First-principles data

- TiSi₂C₃ (space group I4̄m2), biaxially strained by +3% in the (001) plane: HSEsol theoretical lowest direct band-gap energy E_dir 1.667 eV
- LiGaO₂ (space group I4₁/amd): HSE06@PBE theoretical lowest direct band-gap energy E_dir 5.351 eV [measured: LiGaO2 (Pna21): band gap 5.6 eV (powder, optical band gap)]
- cubic Li₃Sb: LDA (VWN) theoretical lowest direct band-gap energy E_dir 2.286 eV [measured: Li3Sb (Fm-3m): smallest direct gap 3.1 eV (film, optical)]
- GaBP2 (space group P-4m2), +2% biaxial strain in the (001) plane: HSE06@PBE theoretical lowest direct band-gap energy E_dir 1.410 eV